Calculated properties

Formula; Symmetry; Theory; Remark; Total magnetic moment per atom [μB per atom]; experimental value
NiCo; R-3m, no. 166; PBEsol+SOC; -; 1.12; NiCo (alloy, Fm-3m): saturation moment per atom = 1.235 μB (magnetic induction)
Ba3SrFe2Se9; P3m1; SOGGA; not the ground state; 0.00; -